Compound & Space group & Case & Theory & Remark & Result & experiment \\
\hline
Cr2CdTe4 & Fd-3m, no. 227 & - & HSE03 & - & highest spin moment of any atom 3.278 Bohr magnetons & - \\
CuHgSSe & P3m1, no. 156 & - & PET-OMat-S (machine-learned potential) & - & average volume per atom 23.6 Å3/atom & - \\
CdHgSSe & P3m1, no. 156 & - & PET-OMat-S (machine-learned potential) & - & average volume per atom 28.4 Å3/atom & - \\
CuBaSeF & P4/nmm, no. 129 & - & DFT-PBEsol & - & a-axis length 4.168 Å; unit-cell parameter c 9.040 Å; crystallographic density Dx 6.319 g/cm3; avg. NN distance rNN 2.552 Å & a = 4.239, c = 9.122 Å \\
Y3Al9N2 & P-3m1, no. 164 & - & DFT-HSE06 & without LO-TO splitting & highest phonon wavenumber at q = 0 (without LO–TO splitting) 725 1/cm & - \\
Sr4Li4As3P & Pm, no. 6 & at p = 2 GPa & PBEsol+D3(BJ) & - & electron effective mass m* 0.51 m_e & - \\
NiRuFe8 & P3m1, no. 156 & - & PET-OMat-S (machine-learned potential) & - & ΔHf 0.10 eV per atom & - \\
RuCuCe2Si2 & P-4m2, no. 115 & - & DFT-r2SCAN & - & net magnetic moment μ 0.45 μ_B/atom & - \\
C6H14O5 & C2, no. 5 & at p = 6 GPa & rVV10 & - & electron effective mass m* 2.80 m_e & - \\
ZnAg2SiSe2Te2 & C2, no. 5 & -1% [100] uniaxial strain & DFT-r2SCAN & - & electron effective mass m* 0.11 m_e & - \\
Ga4As3Bi & P-43m & - & SevenNet-0 (machine-learned potential) & - & average volume per atom 26.0 Å3/atom & - \\
BaAu2Si & P63/mmc & - & DFT-r2SCAN & without LO-TO splitting & highest phonon wavenumber at q = 0 (without LO–TO splitting) 213 1/cm & - \\
CdAuKS2 & P2/c, no. 13 & - & DFT-r2SCAN & - & directionally averaged hole effective mass (harmonic mean) 0.948 m_e & - \\
CuZnAlO3 & P3m1 & - & rev-vdW-DF2 & - & ΔHf -1.75 eV per atom & - \\
AuRb5O2Se & P4/mmm, no. 123 & - & DFT-r2SCAN & - & single-crystal elastic constant C33 61.65 GPa; single-crystal elastic constant C44 6.99 GPa; Poisson's ratio (Hill) 0.307; speed of sound (longitudinal, polycrystalline) 3.030 km s⁻¹; shear sound speed (polycrystalline) 1.600 km s⁻¹; Debye temperature ΘD from the average sound velocity 166.9 K & - \\
Ca3Co2O6 & R-3c & - & DFT-PBEsol & - & density of states within about 0.4 eV of the Fermi energy 0.477 states/eV per atom; spin polarization ratio near the Fermi energy -62.71 %; highest spin moment of any atom 2.697 Bohr magnetons & ordered moment 5.3 μB (for Co, CoII site, long-period incommensurate structure, moments along c, neutron diffraction) \\
MoAsP & Pca2_1, no. 29 & biaxially strained by -1% in the (001) plane & DFT-HSE06 & - & average volume per atom 15.3 Å3/atom & - \\
BiSn3Pt4Ba2 & P-4m2, no. 115 & - & PET-OMat-S (machine-learned potential) & - & average volume per atom 25.5 Å3/atom & - \\
GeCu2O4 & C2/c, no. 15 & ε_biax = -1.5% in the (110) plane, all other strains zero & DFT-r2SCAN & - & net magnetic moment μ 0.00 μ_B/atom & - \\
Cu2GeS3 & Imm2, no. 44 & biaxially strained by +1.5% in the (100) plane & PET-OMAD-S (machine-learned potential) & - & strain energy 3.345 meV atom⁻¹; average in-plane normal stress (+ tensile, − compressive) 1.963 GPa & - \\
NaNCO & R3m & +2.4% biaxial strain in the (0001) plane, other dimensions held & DFT-PBEsol & - & electron effective mass m* 0.66 m_e & - \\
NiBr2 & Pa-3, no. 205 & - & PET-OMat-S (machine-learned potential) & not the ground state & average volume per atom 21.2 Å3/atom & NiBr2 (R-3m): volume 24.21 Å³/atom (diffraction) \\
Zr5Al4 & P63/mcm & - & HSEsol & - & density of states within about 0.4 eV of the Fermi energy 0.613 states/eV per atom & - \\
Rb2SnPo2 & Ibam & - & DFT-r2SCAN & - & average volume per atom 48.9 Å3/atom & - \\